Calculations on orthorhombic As1 Ge1 P1 Zn1 (I212121) with DFT (LDA) yield a theoretical minimum direct energy gap of 0.604 eV.
With TASK, we obtain for tetragonal ordered Zn0.4Cd0.6Te (I-4m2) a theoretical minimum direct energy gap of 2.063 eV. As measured, Zn0.4Cd0.6Te (alloy, F-43m) has a band gap of 1.84 eV (film, 4.5 K, exciton photoluminescence plus binding energy).